Calculated properties

With r²SCAN, we obtain for cubic Mn4Co8PbSb3 [#221] a magnetic moment of 1.44 μB per atom.

Calculations on the (110) surface of FeRh5Ga4 [P4/mmm] (8.4 Å film) with HSE06 yield a magnetic moment of 0.45 μB per atom.

With LDA, we obtain for tetragonal RbMnSe2 [#119] a magnetic moment of 1.00 μB per atom.

With PBEsol, we obtain for the (110) surface of CaIrO3 [Cmcm] (9.0 Å film) (remark: doubtful) a magnetic moment of 0.00 μB per atom.

Calculations on the (110) surface of MnRh2Ga [Fm-3m] (8.4 Å film) with HSE06 yield a magnetic moment of 1.27 μB per atom.

With PBEsol, we obtain for the (10-10) surface of Sc2Fe3Cu [P63/mmc] (8.3 Å film) a magnetic moment of 0.81 μB per atom.

Calculations on a two-dimensional (2D) nanosheet of rhombohedral Na2UI6 [#148] (1L) with TASK yield a magnetic moment of 0.22 μB per atom.

Calculations on γ′-TiCo3 with LDA yield a magnetic moment of 0.16 μB per atom.

Calculations on the (11-20) surface plane of rhombohedral PdNiF6 [#148] (12.3 Å slab) with TASK yield a magnetic moment of 0.25 μB per atom.

Calculations on a (111) thin film of VPd3 (approximately 11 Å thick, with Zn on the outermost Pd sites) with r²SCAN yield a magnetic moment of 0.59 μB per atom.

With r²SCAN, we obtain for monoclinic ordered Y2NiSi1.5Ge0.5 [#8] a magnetic moment of 0.11 μB per atom.

With HSE06, we obtain for tetragonal RuFe2Al3 [#123] a magnetic moment of 0.77 μB per atom.

Calculations on AgRh3Ni4Pt [Cm] with r²SCAN yield a magnetic moment of 0.76 μB per atom.

With r²SCAN, we obtain for the (1 0 0) surface plane of tetragonal TaCo3 [#139] (7.2 Å slab) a magnetic moment of 0.99 μB per atom.

With rMS-RPBEl, we obtain for V4Mn3Mo [Im-3m] (remark: doubtful) a magnetic moment of 0.09 μB per atom.

Calculations on the (1 0 0) surface plane of tetragonal SrRuFeGe2 [#119] (6.1 Å slab) with HSE06 yield a magnetic moment of 0.69 μB per atom.

Calculations on the (100) surface of SrMn2C2 [I4/mmm] (5.3 Å film) with PBEsol yield a magnetic moment of 0.48 μB per atom.

With r²SCAN, we obtain for the (1 1 0) surface plane of tetragonal Fe3Co3Pt2Ni2 [#99] (7.9 Å slab) a magnetic moment of 1.68 μB per atom.

With PBEsol, we obtain for a (001) thin film of Ti5Ru6As (thickness: approx. 13 Å, indexing: ordered cell, substitution: Mn for outermost Ti) a magnetic moment of 0.65 μB per atom.

With rVV10, we obtain for a two-dimensional (2D) nanosheet of hexagonal FGT [#194] (1L) a magnetic moment of 1.06 μB per atom.

With PBEsol, we obtain for cubic PrVO3 [#221] a magnetic moment of 0.46 μB per atom.

Calculations on the (1 0 0) surface plane of tetragonal Ce2Pd2Cd [#127] (7.7 Å slab) with PBEsol yield a magnetic moment of 0.32 μB per atom.

Calculations on LiOsF6 [R-3] with PBEsol yield a magnetic moment of 0.38 μB per atom.

Calculations on orthorhombic V2MnSi6 [#21] with PBEsol yield a magnetic moment of 0.07 μB per atom.

With HSE06, we obtain for NdSbTe [P4/nmm] a magnetic moment of 1.00 μB per atom.

Calculations on the (110) surface of MnCo2Al3 [P4/mmm] (8.0 Å film) with LDA yield a magnetic moment of 0.41 μB per atom.

With LDA, we obtain for a (001) film of Fe4Zn3 (about 10 Å thick ({100} on the underlying cubic axes)) a magnetic moment of 0.89 μB per atom.

As measured, ZnCr2Se4 (Fd-3m) has a saturation moment per atom of 0.8571 μB (spinel, 2 K, magnetisation). Calculations on ZnCr2Se4 [Fd-3m] with r²SCAN yield a magnetic moment of 0.86 μB per atom.

With WC, we obtain for trigonal Ti3Pd4In2 [#164] a magnetic moment of 0.08 μB per atom.

With PBEsol, we obtain for the (100) surface of EuRhSi3 [I4mm] (4.2 Å film) a magnetic moment of 1.36 μB per atom.

With HSE06, we obtain for rhombohedral ordered MnSi0.25Ge0.75 [#146] a magnetic moment of 1.26 μB per atom.

Calculations on the (1 0 0) surface plane of tetragonal CaMnRhP2 [#119] (3.9 Å slab) with HSE06 yield a magnetic moment of 0.80 μB per atom.